We ran DFT (LDA) on Ir5Cu (P4/mmm, no. 123) and found that its atomic volume is 13.4 Å³/atom.
When C2N2Te3 (Pnma) is calculated with r2SCAN+D3(BJ) (remark: doubtful), the harmonic mean of the directional hole effective masses is 0.851 m_0.
When Sr2SnMg2Se5 (I4mm) is calculated with hybrid DFT (HSE06), the computed bandgap energy is 1.11 eV.
When brannerite-type ZnV2O6 (C2/m) (+3% biaxial strain in the (010) plane) is calculated with DFT (r2SCAN), the unit-cell parameter a is 9.539 angstrom, the length of lattice vector b is 3.415 angstrom, the density ρ is 4.275 g/cm3, the mean nearest-neighbour distance is 1.745 angstrom, the largest O–ligand distance in the first coordination shell is 1.831 angstrom and the strain perpendicular to the (010) plane is -2.301 %. Experimentally, ZnV2O6 (monoclinic ambient phase, C2/m) has a = 9.265, b = 3.524, c = 6.589 Å (300 K, powder XRD, on the paper's own axes). Experimentally, unstrained ZnV2O6 (C2) has a density of 4350 kg/m³, or 4.35 g/cm³.